Simulation summary

Co2MoNi in I-4m2, tetragonal, (100) face, 5.3 Å thick film
functional: EAM (force field)
surface energy: 1.96 J/m2

Ba2CuSn4Zn3 in P-4m2, tetragonal, V_Zn^{×} (5-fold site), supercell size: 30 atoms, reference: pure elements
functional: PBEsol
remark: doubtful
formation energy: 0.66 eV

In4Rh2Sc3 in P-6, hexagonal, Cd_In (12-fold site), 1-in-12 replacement
functional: optB88-vdW
remark: doubtful: it includes the strain energy of another functional's geometry
substitution energy: 0.34 eV

Ge2SSb4Te7 in Cm, monoclinic, V_Te^{×} (site 4 of 7), 42-atom simulation cell
functional: r2SCAN+rVV10
mean outward shift of the defect site's first shell of neighbours: -0.111 Å
largest shift of a host atom: 0.271 Å

D024 ZrPd3 in P63/mmc, (0001) surface, 20.7 Å film
functional: vdW-DF3-opt1
density of states within about 0.2 eV of the Fermi level: 0.211 states/eV per atom

V12Ga3Sn in Pmmm, neutral Ga vacancy (site 1 of 2), 32-atom cell
functional: HSE06
density of states within about 0.4 eV of the Fermi level: 0.855 states/eV per atom

Ce2F4Se in R-3m, rhombohedral
functional: PBEsol
lattice constant a: 4.092 Å
lattice constant c: 22.73 Å
observed: a = 4.144, c = 23.09 Å (X-ray diffraction)

CuMg2Y2 in Ibam, orthorhombic
functional: LDA
remark: doubtful: it includes the strain energy of another functional's geometry
formation energy: -0.08 eV/atom

O2Ru in Pa-3, cubic, W_Ru, 1-in-8 replacement
functional: SG4
density of states within about 0.4 eV of the Fermi level: 0.592 states/eV per atom

BaZrO3 in I4/mcm, Mg substituting for Zr, 1 in 8
functional: LDA
remark: doubtful: the moment doesn't fit the electron count, so bands are partly filled on this k-mesh
net spin moment of the cell: 1.005 μB
largest spin moment on one atom: 0.081 μB

Mg2PN3 in Cmc21, Sb substituting for Mg, 6.25% Sb
functional: HSE06
lattice constant a: 9.747 Å
lattice constant b: 5.692 Å
lattice constant c: 4.775 Å
mean distance from the doped site to its 4 nearest neighbours: 2.401 Å
change in volume per atom: 2.721 %

In2Zr in I41/amd, tetragonal
functional: r2SCAN+SOC
remark: doubtful: it includes the strain energy of another functional's geometry
formation energy: -0.41 eV/atom
observed: formation enthalpy = -114.6 kJ/mol (298 K, drop solution calorimetry in liquid aluminium)

AgInPt6 in P4/mmm, tetragonal, Pt_In^{×}, 32-atom simulation cell
functional: TM
density of states within about 0.4 eV of the Fermi level: 0.891 states/eV per atom

AuPt2 in P-3m1, trigonal
functional: r2SCAN
formation energy: 0.04 eV/atom

SiZr8 in I4/mmm, tetragonal, (001) face, 8.4 Å thick film
functional: r2SCAN
mean distance to the nearest neighbour: 2.936 Å
distance between the film's outermost nuclei: 6.398 Å
shortest distance between two atoms: 2.903 Å

CaLaSe2 in P4/mmm, tetragonal
functional: PBEsol
bulk modulus: 65 GPa

ordered Nb3Al0.5Ga0.5 in Pm-3, cubic, Nb_Ga^{×}, supercell size: 32 atoms, reference: pure elements
functional: PET-MAD-S 1.6 (machine-learned potential)
formation energy: 1.18 eV

B2Ni5Y in Immm, orthorhombic, Hf_Y, 1-in-4 replacement
functional: r2SCAN+SOC
substitution energy: 0.03 eV

CoIrSi2Sr2 in P-4m2, tetragonal, V_Si^{×}, supercell size: 24 atoms, reference: pure elements
functional: HSE06
remark: doubtful: it includes the strain energy of another functional's geometry
formation energy: 3.61 eV

AlMg2Pt in P63/mmc, hexagonal
functional: PET-OMAD-S (machine-learned potential)
elastic constant C44: 45.12 GPa
Poisson's ratio (Hill average): 0.279
longitudinal speed of sound in a polycrystal: 4.906 km/s
transverse speed of sound in a polycrystal: 2.718 km/s
elastic Debye temperature: 346.8 K

Co4Ni3 in Immm, (110) surface, 8.0 Å film
functional: r2SCAN
work function: 4.99 eV

RhNi5In3Sn3 in Pmm2, neutral In vacancy (next to 3 In and 6 Ni), 24-atom cell, from the pure elements
functional: HSE06
remark: doubtful: it includes the strain energy of another functional's geometry
formation energy: 2.07 eV

PPdSr in I41md, tetragonal, (100) face, 10.5 Å thick film
functional: HSE06
remark: doubtful: it includes the strain energy of another functional's geometry
surface energy: 1.03 J/m2

CuLaOTe in P4/nmm, tetragonal, V_Te^{×}, supercell size: 32 atoms, reference: pure elements
functional: SevenNet-0 (machine-learned potential)
formation energy: 2.27 eV

CdHgSSe in P3m1, trigonal, V_Se^{×} (site 2 of 3), supercell size: 36 atoms, reference: pure elements
functional: PBEsol+D3(BJ)
remark: doubtful: it includes the strain energy of another functional's geometry
formation energy: 2.09 eV

Ruddlesden–Popper Sr3Ti2O7 in I4/mmm, W substituting for Sr (12-fold site), 1 in 12
functional: PBEsol
remark: doubtful: the cell isn't fully relaxed
net spin moment of the cell: 3.556 μB
largest spin moment on one atom: 1.469 μB

Ag2Pd5Sc in I4/mmm, tetragonal, (100) face, 8.0 Å thick film
functional: r2SCAN
mean distance to the nearest neighbour: 2.735 Å
distance between the film's outermost nuclei: 6.156 Å
shortest distance between two atoms: 2.678 Å

AgCeGe in P63mc, hexagonal, (11-20) face, 4.5 Å thick film
functional: MACE-MPA-0 (machine-learned potential)
surface energy: 0.95 J/m2

Ba, thin (0001)-oriented layer, approx. thickness 14 Å, Sr instead of the outermost Ba
functional: HSE06
calculated band gap: 0.00 eV

Pb3Se5Sn2, thin (010)-oriented layer, around 9 Å thick, {100} surface in the parent cubic setting
functional: r2SCAN
calculated smallest direct gap: 0.740 eV

1T-Te2Ti
functional: rev-vdW-DF2
density of states within about 0.4 eV of the Fermi level: 0.539 states/eV per atom

Li3SSe3Ta in R3m, rhombohedral, Cl_Se, 1-in-12 replacement
functional: r2SCAN+D3(BJ)
net spin moment of the cell: 1 μB
largest spin moment on one atom: 0.445 μB